With hybrid DFT (HSE06), we obtain for RbLiPtCl₆ [P312, trigonal] a computed bandgap of 3.51 eV. With hybrid DFT (HSE06), we obtain for SnSiTe₃ [P3̄1m, trigonal] a computed bandgap of 0.00 eV. Calculations on LaY₂Pt [Cmcm, orthorhombic] with DFT (r2SCAN) yield a computed bandgap of 0.00 eV. With hybrid DFT (HSE06), we obtain for FeTa2S6 [C2/m] a computed bandgap of 0.28 eV. Calculations on Cs₄SnBr₆ [R3̄c, rhombohedral] with hybrid DFT (HSE06) yield a computed bandgap of 4.07 eV. With hybrid DFT (HSE06), we obtain for Sm3AgSiS7 [P63] (remark: 4f levels left out) a computed bandgap of 2.64 eV. With hybrid DFT (HSE06), we obtain for MnFeN₂ [R3m, rhombohedral] a computed bandgap of 0.00 eV. Calculations on Rb₂Cd(SeO₃)₂ [R3̄m, rhombohedral] with GW (G₀W₀@r²SCAN) yield a computed bandgap of 6.51 eV. When Rb2Cd(SeO3)2 (R-3m) is measured, the band gap is 4.75 eV (powder, UV-vis diffuse reflectance). Calculations on Zr4PdAs [P4/mcc] with DFT (r2SCAN) yield a computed bandgap of 0.00 eV. Calculations on Tm₄N₂S₃ [C2/m, monoclinic] with hybrid DFT (HSE06) (remark: 4f levels left out) yield a computed bandgap of 2.38 eV. Calculations on TiTaB₃ [Cmcm, orthorhombic] with DFT (r2SCAN) yield a computed bandgap of 0.00 eV. Calculations on C₁₀H₂₁NO₇ [P2₁, monoclinic] with hybrid DFT (HSE06) yield a computed bandgap of 6.51 eV. Calculations on AuGeTe [Pmn2₁, orthorhombic] with hybrid DFT (HSE06) yield a computed bandgap of 0.00 eV. With hybrid DFT (HSE06), we obtain for Cu₃AmS₃ [P3̄1m, trigonal] a computed bandgap of 0.41 eV. Calculations on Ge₃As₂Te₆ [R3m, rhombohedral] with hybrid DFT (HSE06) yield a computed bandgap of 0.00 eV. With hybrid DFT (HSE06), we obtain for K₂BaCd₂O₄ [C2/m, monoclinic] a computed bandgap of 2.76 eV. Calculations on Tutton salt Tl₂Cu(SeO₄)₂·6H₂O with hybrid DFT (HSE06) yield a computed bandgap of 4.23 eV. Calculations on NaLiInBr3 [P21/m] with hybrid DFT (HSE06) yield a computed bandgap of 3.74 eV. With hybrid DFT (HSE06), we obtain for CaNbO₃ [P1̄, triclinic] a computed bandgap of 1.88 eV. Calculations on PdPt2Te6 [P-31m] with hybrid DFT (HSE06) yield a computed bandgap of 0.00 eV. Calculations on FeNpTiO₆ [P4₂nm, tetragonal] with hybrid DFT (HSE06) yield a computed bandgap of 1.76 eV. Calculations on SrIr2P2 [P3221] with GW (G₀W₀@r²SCAN) yield a computed bandgap of 0.48 eV. With hybrid DFT (HSE06), we obtain for Li₇Mn₅O₁₂ [P1̄, triclinic] a computed bandgap of 2.85 eV. Calculations on In₂PaI₄Cl₂ [C2/m, monoclinic] with r²SCAN+rVV10 yield a computed bandgap of 1.03 eV. With r²SCAN+rVV10, we obtain for K₂AgVSe₄ [Fddd, orthorhombic] a computed bandgap of 1.22 eV. Calculations on LiTlRuBr₆ [P312, trigonal] with hybrid DFT (HSE06) yield a computed bandgap of 1.05 eV. Calculations on BiIn₂S₄ [Imma, orthorhombic] with hybrid DFT (HSE06) yield a computed bandgap of 0.00 eV. Calculations on orthorhombic perovskite YCoO₃ with hybrid DFT (HSE06) yield a computed bandgap of 3.18 eV. With DFT (r2SCAN), we obtain for Ca6Mg3Zn [P21/m] a computed bandgap of 0.00 eV. With hybrid DFT (HSE06), we obtain for ErAgSi [P6̄2m, hexagonal] (remark: 4f levels left out) a computed bandgap of 0.00 eV. Calculations on Cs3Na2LaCl9 [P-3m1] with r²SCAN+rVV10 yield a computed bandgap of 0.00 eV. Calculations on Sc₆CP₂ [P2₁/c, monoclinic] with DFT (r2SCAN) yield a computed bandgap of 0.00 eV.